GdScO3 (Pnma): calculated and measured properties

### Transverse speed of sound
| source | value | notes |
|---|---|---|
| DFT-r2SCAN | 3.65 km/s | calculated |
| SevenNet-l3i5+D3(BJ) (machine-learned potential) | 3.369 km/s | calculated |
| DFT-PBEsol | 3.545 km/s | calculated |
| lab | 3.55 km/s | averaged as for a polycrystal, from the elastic constants |
| lab | 3.554 km/s | - |

### Néel temperature
| source | value | notes |
|---|---|---|
| DFT-r2SCAN | 4.7 K | calculated |
| lab | 2.6 K | by magnetisation and heat capacity, on a single crystal |

### Curie-Weiss temperature
| source | value | notes |
|---|---|---|
| DFT-r2SCAN | -5.9 K | calculated |
| lab | -6 K | approximate, Curie-Weiss fit 1.2-80 K, magnetic susceptibility |